CrAl7 (Fm-3m), neutral He interstitial, 32-atom cell, Al-rich | rev-vdW-DF2 (remark: doubtful: it includes the strain energy of another functional's geometry) | formation enthalpy 2.71 eV
stannite Cu2HgGeS4 (I-42m), Br substituting for S, 1 in 16 | PBEsol | substitutional energy 0.81 eV
barium palladium silicide BaPdSi3 (I4mm), Sn_Si center (5-fold site), 1/15 substitution | HSE12s | N(E) within ~0.4 eV of EF 0.296 states/eV per atom
LuPb2 (I4/mmm) | PET-MAD-S 1.6 (machine-learned potential) (remark: doubtful: it relaxed to a cell whose proportions differ from the given one's by over 8%) | volume 27.8 Å3/atom; vs observed: volume = 30.03 Å³/atom (diffraction)
stannite-type Cu2HgSnS4, vanadium-on-Sn substitution, 1/4 substitution | PBEsol (remark: doubtful: the moment doesn't fit the electron count, so bands are partly filled on this k-mesh) | net spin magnetic moment per cell 0.771 μB | maximum spin magnetic moment on a single atom 0.834 μB
orthorhombic barium indate | r2SCANh | calculated widest band gap in the vicinity of the Fermi level 2.183 eV | calculated E_gap (HOMO-LUMO) 2.183 eV; vs observed: optical gap = 2.94 eV (at an unstated temperature, by diffuse reflectance spectroscopy, on a polycrystal)
Cu3SbSe4 (Pmn21), Bi substituting for Se (site 1 of 3), 1 in 16 | MS-B86bl (remark: doubtful: it includes the strain energy of another functional's geometry) | substitutional energy 0.91 eV
CaHgI2 (R-3m) | r2SCAN (remark: doubtful: it relaxed to a cell whose proportions differ from the given one's by over 8%) | calculated bandgap energy 3.65 eV
intermetallic CaPtAl(010) (Pbcm), t_film = 7.5 Å | PBEsol (remark: doubtful) | N(E) within ~0.2 eV of EF 0.456 states/eV per atom
C14 Laves phase UNi2, Nb_U center, 1/12 substitution | r2SCAN | N(E) within ~0.4 eV of EF 1.342 states/eV per atom | near-EF spin polarization 30.29 % | net spin magnetic moment per cell 17.29 μB | maximum spin magnetic moment on a single atom 1.481 μB
intermetallic ScNi5Ga7 (C2), V_Ga^{0} center (next to 7 Ga, 6 Ni and 1 Sc), 26-atom simulation cell | PBEsol (remark: doubtful: the average over energy may be far from the value at the Fermi level itself, and can even change the other way) | N(E) within ~0.4 eV of EF 0.461 states/eV per atom
ScCuOS(100) (P4/nmm), t_film = 12.6 Å | r2SCAN | calculated direct gap Eg,dir 1.659 eV